Simulation summary

Q: What does DFT-PBE give for TaSiC2 (space group P63mc) (+4.5% uniaxial strain along [1-100], other dimensions held)?
A: The average nearest-neighbor distance ⟨dNN⟩ is 1.991 angstrom, the shortest Si–neighbor distance in the first coordination shell is 1.963 angstrom and the longest Si–X distance (X = first-shell neighbor) is 2.015 angstrom.

Measurements on SrTiO3 (Pm-3m) find a smallest direct gap of 3.85 eV (spectroscopic ellipsometry at room temperature).
Q: What does GW (G0W0@PBE) give for SrTiO3 (space group P4mm)?
A: The calculated smallest valence-to-conduction band gap at the same k-point is 3.786 eV.

Q: What does HSE06@PBE give for Cd3SeTe2 (space group Imm2) (+2.25% biaxial strain in the (001) plane, other dimensions held)?
A: The calculated smallest valence-to-conduction band gap at the same k-point is 1.170 eV.

Q: What does DFT-r2SCAN give for hexagonal Cr2Ta (space group P63/mmc, No. 194)?
A: The lowest q = 0 optical phonon frequency ν_opt (minus sign if imaginary) is 84.81 cm-1.